At the HSEsol level, rock-salt yttrium nitride shows a volume of 14.3 Å³ per atom. Experimentally, YN (Fm-3m) has a volume of 14.50 Å³/atom (diffraction). According to optB86b-vdW, SrSn3Se4 (space group Pm, #6) has a magnetic moment of 0.00 μB per atom.